First-principles data

| Crystal | Symmetry | System | Method | Remark | Result | lab value |
|---|---|---|---|---|---|---|
| Nb2Cr4C3 | C2/m | - | r²SCAN | - | density 7.27 g/cm³; energy relative to competing phases 212 meV atom⁻¹; crystal binding energy relative to isolated atoms 5.59 eV/atom; DOS(EF) 0.53 per eV per atom | - |
| InAlO | R-3m | - | r²SCAN | - | average volume per atom 16.5 Å³/atom | - |
| CsPO3 | Pma2 | - | r2SCAN0 | - | ΔHf -2.44 eV/atom | CsPO3 (P21/c): formation enthalpy -1241 kJ/mol (298.15 K, National Bureau of Standards evaluation) |
| LaYHfSe5 | Pmc21 | - | r2SCAN+rVV10 | - | density 6.76 g/cm³; energy relative to competing phases 51 meV atom⁻¹; crystal binding energy relative to isolated atoms 5.56 eV/atom | - |
| In2Ge3Sb2 | Pm | - | r2SCAN+rVV10 | - | average volume per atom 29.5 Å³/atom | - |
| BaLa2SnTe2 | C2/c | - | r²SCAN | - | incompressibility 40 GPa | - |
| CeCuSe2 | P21/c | - | a test of r2SCAN's magnetic order (no splitting calculated) | not an altermagnet, but too close in energy to one to be ranked | HSE06-calculated average altermagnetic (AM) splitting of opposite-spin bands 0.000 eV | - |
| SrTiInSi2 | Cmc21 | - | r²SCAN | - | average volume per atom 23.5 Å³/atom | - |
| Mn4Pt2Si | Pmmm | - | r²SCAN | - | incompressibility 126 GPa | - |
| LiZrPtAl | F-43m | - | r²SCAN | - | ΔHf -0.97 eV/atom | - |
| FePd2Ag | P4/mmm | - | r²SCAN | - | maximum local moment m_max 3.53 μ_B; magnetisation μ0M 0.00 T; absolute value of the spin polarization at EF 0.00 %; FM stabilisation energy against the most favourable competing order -57 meV per magnetic atom | - |
| VOF | P21/c | - | r2SCAN+U | - | computed electronic band gap 2.35 eV | - |
| YPdGe | Pnma | - | the RPA on formation and cohesion (on r2SCAN's orbitals) | - | E_f (RPA) -1.05 eV/atom; RPA atomization energy per atom 4.96 eV/atom | - |
| Sn2VO4F | P21 | - | r2SCAN+rVV10 | - | density 5.80 g/cm³; energy relative to competing phases 54 meV atom⁻¹; crystal binding energy relative to isolated atoms 5.19 eV/atom | - |
| CuMg3SbF5 | P21 | - | r2SCAN+rVV10 | - | ΔHf -2.89 eV/atom | - |
| ZnRh2SnO6 | Cm | nonmagnetic calculation | r2SCAN+rVV10 | - | ΔHf -1.35 eV/atom | - |